ordered In0.5Ga0.5Se, sheet
functional: DFT (r2SCAN)
calculated smallest direct gap: 2.013 eV

CdLi2SiO4 [C2/m, no. 12], +1.2% biaxial strain in the (001) plane
functional: HSE06@PBE
calculated smallest direct gap: 4.264 eV

InAl2N3 [Cm]
functional: PBE0@PBE
calculated smallest direct gap: 3.558 eV

SnZnO2, sheet
functional: DFT-PBEsol
calculated smallest direct gap: 3.307 eV

Al2GaPAs2 [P3m1, no. 156], +1% uniaxial strain along [0001]
functional: HSE06@PBE
calculated smallest direct gap: 2.161 eV

ordered Sn0.25Si0.75O2 [Immm, no. 71]
functional: HSE06@PBE
calculated smallest direct gap: 5.583 eV

ordered CdS0.5Se0.5 [P-4m2, no. 115], -3.6% biaxial strain in the (001) plane, other dimensions held
functional: HSE06@PBE
calculated smallest direct gap: 1.653 eV

In2AlAs2P [P3m1], at 3 GPa
functional: DFT-PBEsol
calculated smallest direct gap: 0.669 eV

cubic AlLaO3 [Pm-3m], +3% uniaxial strain along [110]
functional: GW (G0W0@PBE)
calculated smallest direct gap: 4.586 eV
observed: unstrained AlLaO3 (perovskite, R-3c): band gap 5.6 eV

Cd6S2SeTe3 [Cm, no. 8], +1% biaxial strain in the (001) plane
functional: HSE06@PBE
calculated smallest direct gap: 1.369 eV

SnTiPb2O6 [I4mm, no. 107]
functional: LAK
calculated smallest direct gap: 3.382 eV

LaScCr2O6 [R3], at 5 GPa
functional: LDA+U
calculated smallest direct gap: 2.910 eV

MgZnSSe [P3m1], +1.6% uniaxial strain along [0001], other dimensions held
functional: LDA (VWN)
calculated smallest direct gap: 1.633 eV

SnGeSi2O8 [Pm, no. 6]
functional: GW (G0W0@PBE)
calculated smallest direct gap: 4.041 eV

ZrHfO4 [I-4m2]
functional: PBE+U
calculated smallest direct gap: 4.138 eV

ordered Hg0.5Zn0.5Se [P3m1, no. 156]
functional: r2SCAN0
calculated smallest direct gap: 1.181 eV

Mo2SeTe3 [P3m1], +0.8% uniaxial strain along [0001]
functional: PBE0
remark: doubtful: the step to a band edge, which was taken from another method's bands, may not hold here
calculated smallest direct gap: 1.931 eV

GeAs2CSe5 [P3m1]
functional: hybrid DFT (HSE06)
remark: doubtful: the step to a band edge, which was taken from another method's bands, may not hold here
calculated smallest direct gap: 0.243 eV

yttrium orthoniobate [P2_1, no. 4], +2.25% uniaxial strain along [001]
functional: optB86b-vdW
calculated smallest direct gap: 3.053 eV
observed: YNbO4 (C2/c): optical gap 4.4 eV (at an unstated temperature, from Tauc plots of transmittance, on a single crystal)

LiNbO3-type magnesium titanium trioxide [R3c, no. 161]
functional: hybrid DFT (HSE06)
calculated smallest direct gap: 5.348 eV
observed: MgTiO3 (R-3): band gap 3.7 eV (298 K)

In2GaAlN4 [P3m1], at 3 GPa
functional: WC
calculated smallest direct gap: 0.625 eV

aluminum orthoniobate [Cmmm, no. 65]
functional: rSCAN
calculated smallest direct gap: 1.837 eV

Al2InPAs2 [I-4m2, no. 119], at 1 GPa
functional: HSE06@PBE
calculated smallest direct gap: 2.049 eV

GeSSe, sheet, on the lattice of SnSSe
functional: PW91
calculated smallest direct gap: 0.760 eV